Formula & Space group & Functional & Volume [Å³ per atom] & expt. \\
\hline
Rb$_5$PtAs$_2$ & P6$_3$/mmc & r2SCAN+rVV10 & 36.5 & - \\
PrTbH$_2$Cl$_4$ & P$\bar{6}$m2 & r2SCAN+rVV10 & 20.7 & - \\
Na$_2$BaU$_2$S$_7$ & I4/mmm & r2SCAN+rVV10 & 26.1 & - \\
Y$_2$NbCo$_2$ & Immm & r2SCAN meta-GGA & 19.5 & - \\
Sc$_5$HfPd$_6$ & Immm & r2SCAN meta-GGA & 18.0 & - \\
geigerite (Mn$_5$(HAsO$_4$)$_2$(AsO$_4$)$_2$·10H$_2$O) & - & r2SCAN+U & 9.8 & volume 9.83 Å³/atom (diffraction) \\
type-VIII clathrate Si & - & r2SCAN meta-GGA & 22.1 & Si (Fd-3m): volume 20.02 Å³/atom (300 K, diffraction) \\
LaMgGaGe$_2$ & P3m1 & r2SCAN meta-GGA & 23.6 & - \\
C$_{16}$H$_{11}$NO$_2$ & P$\bar{1}$ & r2SCAN+rVV10 & 9.3 & - \\
Sr$_2$AgZn$_4$In$_3$ & P$\bar{4}$m2 & r2SCAN meta-GGA & 23.3 & - \\
Cu$_5$SnP & P4/mmm & r2SCAN meta-GGA & 13.8 & - \\
Ra$_3$Np$_2$N$_6$ & I4/mmm & r2SCAN meta-GGA & 19.7 & - \\